Calculations on W2RuAl5 (P4/mmm) (+3.38% shear strain between [100] and [001]) with PBEsol yield a calculated band gap of 0.00 eV.

With PBE+D3, we obtain for HAsSe3 (R-3) a calculated band gap of 0.00 eV.

In the lab, LuPO4 (I41/amd) shows a band gap of 8.27 eV (approximate value). With PBE0, we obtain for LuPO4 (lutetium phosphate) (#180) a calculated band gap of 7.93 eV.

When LaAuAl3 (I4mm) at ambient pressure is measured, the band gap is 0 eV (a metal, no gap). With PW91, we obtain for LaAuAl3 (#107) (under 6 GPa pressure) a calculated band gap of 0.00 eV.